Simulation summary

When BaCo<sub>2</sub>Ge (#194) is calculated with HSE, the formation energy is -0.28 eV per atom.
When HfSnSe2Te2 (P3m1) (at 6 GPa) is calculated with r2SCAN+D3(BJ), the change in volume is -12.66 %.
When C<sub>12</sub>H<sub>14</sub>N<sub>4</sub>O<sub>6</sub>Zn (#2) (at 1 GPa) is calculated with LDA, the mean electron effective mass is 1.67 electron masses.
When In<sub>3</sub>Al<sub>2</sub>P<sub>4</sub>As (#44) is calculated with r²SCAN, the lattice constant a is 4.068 Å, the lattice constant b is 4.079 Å, the lattice constant c is 28.86 Å, the density is 4.142 g/cm³ and the mean distance to the nearest neighbour is 2.462 Å.
When NbRh (#65) is calculated with SOGGA, the formation energy is -0.39 eV per atom.
We ran r2SCAN+D3(BJ) on RuCl2F6 (R-3) and found that its density is 3.299 g/cm³ and its mean distance to the nearest neighbour is 1.870 Å.
We ran r²SCAN on K4Li2AlGaP4 (I222) (-1.5% biaxial strain in the (001) plane) and found that its volume is 22.6 Å³ per atom.
We ran PBEsol+DMFT on V<sub>2</sub>GaC (#194) ((10-10)-plane biaxial strain: +2.4%) and found that its largest lasting moment of a d shell in the paramagnet is 0.123 μB, its largest instantaneous moment of a d shell is 1.803 μB and its mass enhancement of the quasiparticles is 1.224.
When Pd4In3 (R-3) is calculated with HSE, the formation energy is -0.72 eV per atom.
When UPdGe (#189) is calculated with SevenNet-0 (machine-learned potential), the shear modulus (Hill average) is 15.75 GPa, the Young's modulus (Hill average) is 44.97 GPa, the elastic constant C11 is 107.4 GPa, the elastic constant C12 is 91.08 GPa, the elastic constant C13 is 103.9 GPa and the elastic constant C33 is 162.3 GPa.
When C<sub>2</sub>H<sub>8</sub>MgN<sub>2</sub>O<sub>4</sub>S<sub>2</sub> (#14) is calculated with HSE06+D3, the volume is 12.4 Å³ per atom. Experimentally, it has a volume of 12.83 Å³/atom (diffraction).
When ZnAl<sub>2</sub>SnN<sub>4</sub> (#6) is calculated with GGA-PBEsol, the transverse speed of sound in a polycrystal is 4.099 km/s and the elastic Debye temperature is 595.8 K.
We ran vdW-DF3-opt1 on CaPd<sub>6</sub>Bi (#65) and found that its density of states within about 0.4 eV of the Fermi level is 0.512 states/eV per atom.
When W<sub>2</sub>MoSe<sub>6</sub> (#187) ((0001)-plane biaxial strain: +1.5%) is calculated with r2SCAN+D3(BJ), the volume is 21.6 Å³ per atom.
When Gd<sub>2</sub>B<sub>3</sub>C<sub>2</sub> (#65) (+1.5% [001] uniaxial strain) is calculated with PBEsol+U, the density of states within about 0.2 eV of the Fermi level is 0.287 states/eV per atom, the spin polarisation near the Fermi level is -3.39 % and the largest spin moment on one atom is 6.921 μB.
We ran PET-OMAD-S (machine-learned potential) on HfV<sub>3</sub>CN<sub>2</sub> (#44) (remark: without LO-TO splitting) and found that its highest zone-center phonon frequency is 786 cm⁻¹.
We ran HSE on UB<sub>2</sub>C (#166) and found that its density of states within about 0.4 eV of the Fermi level is 0.201 states/eV per atom, its spin polarisation near the Fermi level is 19.18 % and its largest spin moment on one atom is 1.787 μB.
When ZnAl4As4S (R3m) is calculated with optB86b-vdW, the volume is 22.6 Å³ per atom.
When HfTa<sub>2</sub>C (#65) (Cmmm site ordering, fraction of unlike pairs = 44%) is calculated with BEEF-vdW (remark: doubtful: it includes the strain energy of another functional's geometry), the energy relative to the Cmmm order with 67% unlike pairs is 135.9 meV/atom.
We ran rVV10 on C<sub>2</sub>H<sub>7</sub>ClN<sub>4</sub>O<sub>5</sub> (#14) (remark: without LO-TO splitting) and found that its highest zone-center phonon frequency is 3513 cm⁻¹.
When enargite-type Cu<sub>3</sub>PSe<sub>4</sub> ((001)-plane biaxial strain: -2%) is calculated with HSE, the calculated band gap is 1.20 eV. Experiment gives unstrained Cu3PSe4 (Pmn21) a band gap of 1.35 eV (optical band gap).
When PtN2O2 (R-3m) is calculated with TASK, the median energy of the optical transitions is 5.652 eV.
When Cu3Au-type HfIr<sub>3</sub> is calculated with r²SCAN, the bulk modulus is 300 GPa. As measured, it has a bulk modulus of 297.9 GPa (sound velocity).
When SrMnO3 (R-3c) (no spin) is calculated with r²SCAN, the calculated band gap is 0.00 eV. Experiment gives SrMnO3 (4H hexagonal perovskite, P63/mmc) a band gap of 2.5 eV (film, UV-Vis transmission).